Calculated properties

| Formula | Space group | Case | Method | Remark | Result | measured |
|---|---|---|---|---|---|---|
| Mo₆AlGe | Pm3̄ | - | r2SCAN | - | E_form -0.22 eV per atom | - |
| rutile tin(IV) oxide | P4₂/mnm | -0.75% biaxial strain in the (100) plane | HISS | without LO-TO splitting | highest optical phonon frequency at Γ 820 cm-1 | unstrained SnO2 (rutile, P42/mnm): highest zone-centre phonon 782 cm⁻¹ (single crystal, B2g) |
| Zr₂CO | R3̄m | at 6 GPa | LDA | - | N(E) within ~0.2 eV of EF 0.287 states/eV per atom; mean Fermi velocity ⟨vF⟩ 7.077 10⁵ m/s | - |
| Ba₄SnSiS₈ | Pm | - | PBEsol | doubtful | hole effective mass mh* harmonically averaged over directions 0.521 m_0 | - |
| Ca₃Mg₂Cu₂As₄ | P3̄m1 | - | HSE06 | - | calculated bandgap energy 0.94 eV | - |
| Tl₂TeS₄ | I4/m | - | r2SCAN | - | volume 27.9 Å³/atom | - |
| BaPdCdGa | R3m | -2% uniaxial strain along [0001] | PET-OMAD-S (machine-learned potential) | - | frequency of the lowest Γ-point optical mode (negative values denote imaginary frequencies) 63.95 cm-1 | - |
| BaCuZnSn | R3m | - | r²SCAN+SOC | - | volume 26.0 Å³/atom | - |
| SrNbNO2 | I4cm | -1% uniaxial strain along [110] | HSE06 | - | calculated bandgap energy 2.88 eV | unstrained SrNbNO2 (alloy, I4/mcm): band gap 1.9 eV (optical absorption edge) |
| PdIn | R3̄m | - | r2SCAN | - | volume 17.4 Å³/atom | - |
| Cs2SrMgI2Br4 | I4/mmm | on the lattice of Cs2CaMgI2Br4 | r2SCAN | - | nearest-neighbor distance averaged over all atoms 2.965 Å; average Sr-site bond length (6 nearest neighbors) 3.007 Å | - |
| Ni3Si | Pm-3m | +2% uniaxial strain along [110], other dimensions held | HSE03 | without LO-TO splitting | highest optical phonon frequency at Γ 322 cm-1 | - |